PBE0 predicts that B1 silver(I) chloride has a static dielectric constant of 13.9. When AgCl (Fm-3m) is measured, the static permittivity is 12.3 (rock salt (B1), at 1 MHz). HSEsol gives Cs2W3O9(TeO3) in P63, hexagonal a formation energy of -2.06 eV/atom. MACE-MPA-0 (a learned potential that was trained on PBE), at its own relaxed structure and not DFT's gives lanthanum tetraboride in P4/mbm, tetragonal a volume of 11.2 Å³/atom. Experimentally, it has a volume of 11.21 Å³/atom (diffraction). r2SCAN gives sphalerite-type cadmium(II) selenide a computed band gap of 1.02 eV. When it is measured, the band gap is 1.7 eV (zincblende, 300 K).